Compound & Symmetry & System & Method & Remark & Result & expt. \\
\hline
zinc-blende SiGe & No. 216 & (001) biaxial strain, ε = -0.75% & PBE & without LO-TO splitting & highest optical phonon frequency at Γ 403 cm^-1 & Si0.5Ge0.5 (diamond-type random alloy, Fd-3m): highest zone-centre phonon 490 cm⁻¹ (film, 300 K, Raman scattering) \\
HfVN2 & P-6m2 & - & optB88-vdW & - & elastic stiffness constant C$_{13}$ 143.4 GPa; elastic stiffness constant C$_{33}$ 593.6 GPa; elastic stiffness constant C$_{44}$ 112.1 GPa; VRH Poisson's ratio 0.274; longitudinal sound velocity v$_l$ (polycrystalline) 6.676 km s⁻¹; shear sound speed (polycrystalline) 3.725 km s⁻¹ & - \\
Co1 Sr1 Tl4 & No. 63 & - & PBE & - & E$_{form}$ 0.0 eV per atom & - \\
Mo3 Ta1 W2 & No. 6 & +0.75% strain applied along the [100] axis & PBEsol & - & average volume per atom 16 Å³/atom & - \\
Al2 Ga3 In1 N6 & No. 8 & (001) biaxial strain, ε = -1% & PBEsol & - & energy relative to the unstrained structure 3.053 meV/atom; mean in-plane stress σ$_∥$ (positive = tensile) -4.112 GPa & - \\
Cl4 Zr1 & No. 13 & - & PBE+D3(BJ) & - & calculated VBM–CBM gap 3.6 eV & - \\
Al1 In1 P2 & No. 115 & +1% strain applied along the [110] axis & PBE & - & energy relative to the unstrained structure 0.472 meV/atom; applied uniaxial stress (σ > 0 for tension) 0.716 GPa & - \\
B1 N1 & No. 216 & pressurized to 1.5 GPa & GFN1-xTB (tight binding) & - & average volume per atom 6 Å³/atom & B1 N1 (F-43m) at ambient pressure: volume 5.91 Å³/atom (diffraction) \\
theta-TaN & No. 187 & +2.4% strain applied along the [1$\bar{1}$00] axis & PBEsol & without LO-TO splitting & highest optical phonon frequency at Γ 543 cm^-1 & - \\
orthorhombic WP$_2$ & - & +2.4% strain applied along the [100] axis & LDA & - & unit-cell parameter a 3.209 Å; lattice parameter b 11.04 Å; unit-cell edge length c 4.900 Å; calculated density 9.411 g/cc; mean NN distance 2.257 Å; shortest W–X distance (X in the first shell) 2.466 Å & WP2 (Cmc21): a = 3.168, b = 11.165, c = 4.975 Å (295 K, X-ray diffraction, on the paper's own axes); unstrained WP2 (MoP2 type, Cmc21): density 9.17 g/cm³ \\
Mo1 S4 V1 & No. 187 & +1% strain applied along the [1$\bar{1}$00] axis & PBE+D3(BJ) & - & net magnetic moment μ 0.1 Bohr magnetons per atom & - \\
rutile-type ZrO$_2$ & - & - & PBE0@PBE & - & calculated VBM–CBM gap 6.3 eV & ZrO2 (phase not stated): band gap 5.8 eV (indirect) \\
Ac1 H2 & No. 225 & -1.5% strain applied along the [111] axis & r2SCAN & - & min. optical phonon freq. at Γ (imag. as negative) 787.0 cm^-1 & - \\
LaOBiS2 & - & sheet, -1.6% biaxial strain in its plane & revPBE+D3(BJ) & - & electron affinity 4.1 eV & - \\
In1 Se1 & No. 58 & lattice parameters set to InS values & AM05 & doubtful: it relaxed to a cell whose proportions differ from the given one's by over 8% & calculated smallest direct gap 1.169 eV & unstrained In1 Se1 (rhombohedral, R3m): smallest direct gap 1.35 eV \\
Se1 Zn1 & - & (001) biaxial strain, ε = -1.5% & Stillinger-Weber (force field) & - & energy relative to the unstrained structure 2.921 meV/atom; mean in-plane stress σ$_∥$ (positive = tensile) -1.385 GPa & - \\